First-principles data

Compound; Space group; Case; measured; Functional; Remark; Result
rock-salt LaN; Fm-3m; -; bulk modulus = 135.5 GPa (powder, high-pressure XRD); PBE; -; bulk modulus 123 GPa
Ti4C3N; #166; -1.2% biaxial strain parallel to (0001); -; PBEsol; -; cell volume per atom 9.6 Å3/atom
VFeBi; #216; -; -; r2SCAN; without LO-TO splitting; highest optical phonon frequency at Γ 252 1/cm
ordered Si0.5Ge0.25Sn0.25; #115; -; -; MACE-MPA-0 (machine-learned potential); -; cell volume per atom 24.5 Å3/atom
Ag3AsO4; P-43n; -; formation enthalpy = -634.3 kJ/mol, or -0.8218 eV/atom (298 K); PBE; -; formation energy -0.59 eV atom⁻¹
ScIn3Al2N6; #156; -; -; PBEsol; -; "lattice constant a 3.384 Å; c-axis lattice parameter 16.42 Å; mass per unit volume 5.377 g/cm3; average distance from each atom to its closest neighbor 2.008 Å; shortest In nearest-neighbour distance 2.105 Å; maximum first-shell bond length around indium 2.192 Å"
HfSn3S3Se5; #6; -0.75% biaxial strain parallel to (001); -; PBE+D3(BJ); -; "maximum first-shell bond length around selenium 2.750 Å; ε_zz (z normal to the (001) plane) 0.594 %"
rubidium tetrafluoroferrate(III); #123; +3% biaxial strain parallel to (001); -; r2SCAN; -; magnetic moment per atom 0.00 μB per atom
RuCoNi2Si8; #160; external pressure of 2 GPa; -; PBEsol; -; N(E) within ~0.4 eV of E_F 0.271 states/eV per atom
KBiSn2O6; #38; -; -; PBE; -; formation energy -1.51 eV atom⁻¹
Sc2Se2Te; -; 2D form, under an in-plane biaxial strain of +1.2%; -; r2SCAN; without LO-TO splitting; highest optical phonon frequency at Γ 266 1/cm
ordered VTa0.5Nb0.5S4; #12; -; -; optB88-vdW; -; cell volume per atom 18.2 Å3/atom
Sc2Ru3Pd3C2; #115; -; -; r2SCAN; -; formation energy -0.29 eV atom⁻¹
GeScSbTe4; #119; -; -; PET-MAD-S 1.6 (machine-learned potential); -; cell volume per atom 30.8 Å3/atom
ordered In0.75Al0.25P0.75Sb0.25; #25; at the lattice parameters of In3AlAs3Sb; -; HSE06; -; theoretical direct gap E_g,dir 0.870 eV
wurtzite aluminum phosphide; -; external pressure of 4 GPa; AlP (F-43m) at ambient pressure: smallest direct gap = 3.6 eV (298 K, at zone centre); rSCAN; -; theoretical direct gap E_g,dir 3.050 eV
Mg4Ag3Au; #229; -; -; PBEsol; doubtful; N(E) within ~0.2 eV of E_F 0.295 states/eV per atom
WCrCN; #119; external pressure of 4 GPa; -; PBEsol; -; "lattice constant a 4.194 Å; c-axis lattice parameter 8.427 Å; mass per unit volume 11.73 g/cm3; average distance from each atom to its closest neighbor 2.055 Å; shortest C nearest-neighbour distance 2.041 Å; maximum first-shell bond length around carbon 2.173 Å"
ordered InTe0.5Se0.25S0.25; -; 2D form; -; HSE06@PBE; doubtful; electron affinity χ 4.12 eV
Cs4BiNbBr12; R-3m; -; -; PBE; doubtful; electron effective mass 3.72 m0
CsCuZrN2; #115; -; -; PBEsol; -; cell volume per atom 19.4 Å3/atom
In2ClBr; -; sheet, +1% biaxial strain in its plane; -; PBEsol; doubtful; ionisation energy 4.90 eV
HfTi2N3; #164; -; -; PET-OMAD-S (machine-learned potential); -; cell volume per atom 10.0 Å3/atom
LiGeNbO5; Pnma; -1.5% uniaxial strain along [100], other dimensions held; -; PBE; doubtful; electron effective mass 1.77 m0
AlYO3; #156; -; AlYO3 (perovskite, Pnma): formation enthalpy = -3.7589 eV/atom (298 K); SevenNet-0 (machine-learned potential); -; formation energy -3.02 eV atom⁻¹
Zn2NBr; #156; -; -; PBEsol; doubtful: it includes the strain energy of another functional's geometry; formation energy -0.21 eV atom⁻¹
10H-ZnS; P63mc; -0.5% uniaxial strain along [11-20]; unstrained ZnS (10-layer polytype, P63mc): volume = 19.76 Å³/atom (diffraction); Stillinger-Weber (force field); -; cell volume per atom 19.7 Å3/atom
NiZnSSe; Cm; -; -; MACE-MPA-0 (machine-learned potential); -; "G_H 21.17 GPa; Hill-averaged Young's modulus 56.97 GPa; largest normal-mode wavenumber at the simulation cell's Brillouin-zone center 281.5 1/cm; Voigt-Reuss-Hill Poisson ratio ν_VRH 0.345; isotropic aggregate V_P 4.255 km s⁻¹; polycrystalline transverse sound velocity 2.068 km s⁻¹"
ordered W0.5Mo0.5N; #25; +3% biaxial strain parallel to (010); -; PBE; -; cell volume per atom 10.7 Å3/atom
alumina; #33; -; a = 4.834, b = 8.31, c = 8.935 Å (diffraction, on the paper's own axes), density = 3.72 g/cm³ (κ); r2SCAN; -; "lattice constant a 4.836 Å; unit-cell edge length b 8.312 Å; c-axis lattice parameter 8.936 Å; mass per unit volume 3.771 g/cm3; average distance from each atom to its closest neighbor 1.797 Å"
MnAlO3; #2; +1.2% biaxial strain parallel to (001); -; PBE; -; theoretical band-gap energy 1.28 eV
WReS2Se2; #164; -; -; rSCAN; doubtful: it includes the strain energy of another functional's geometry; formation energy -0.50 eV atom⁻¹